Simulation summary

Compound & Symmetry & Case & Theory & Remark & Highest phonon wavenumber at q = 0 (without LO–TO splitting) [cm⁻¹] & measured \\
\hline
monoclinic SnHfGeSiS$_8$ & P2 & - & MACE-MPA-0 (machine-learned potential) & without LO-TO splitting & 455 & - \\
B1 aluminium nitride & - & - & optB88-vdW & without LO-TO splitting & 433 & AlN (F-43m): highest zone-centre phonon = 646 cm⁻¹ (film, infrared spectroscopic ellipsometry) \\
rhombohedral Cu$_3$InO$_2$ & R$\bar{3}$m & - & DFT (r2SCAN) & without LO-TO splitting & 621 & - \\
trigonal AgCuB$_2$H$_8$ & P3m1 & - & PET-MAD-S 1.6 (machine-learned potential) & without LO-TO splitting & 2475 & - \\
trigonal AlGa$_2$As$_3$ & P3m1 & (0001) biaxial strain, ε$_∥$ = +2.4%, ε$_⊥$ = 0 & PET-OMAD-S+D3(BJ) (machine-learned potential) & without LO-TO splitting & 355 & - \\
GaN & P63/mmc & - & DFT-LDA & without LO-TO splitting & 757 & GaN (F-43m): highest zone-centre phonon = 552 cm⁻¹ \\
cubic dicopper oxide & Pn$\bar{3}$m & +3% strain along [111], no Poisson relaxation & rigid-ion Morse (force field) & without LO-TO splitting & 645 & unstrained Cu2O (cuprite, Pn-3m): highest zone-centre phonon = 605 cm⁻¹ (single crystal, infrared reflectance with Kramers-Kronig transformation) \\
cubic dimagnesium silicate & Fd$\bar{3}$m & - & rigid-ion Morse (force field) & without LO-TO splitting & 881 & highest zone-centre phonon = 837 cm⁻¹ (spinel, powder, micro-Raman) \\
monoclinic Pt$_4$GeSi$_3$ & Pm & - & MACE-MPA-0 (machine-learned potential) & without LO-TO splitting & 365 & - \\
MoSTe & R3m & - & PET-OMAD-S+D3(BJ) (machine-learned potential) & without LO-TO splitting & 414 & - \\
InGaAl2N4 & I-4 & +1.2% uniaxial strain along [100] & DFT-LDA & without LO-TO splitting & 718 & - \\
rhombohedral VMoC$_2$ & R$\bar{3}$m & - & DFT (PBEsol) & without LO-TO splitting & 713 & - \\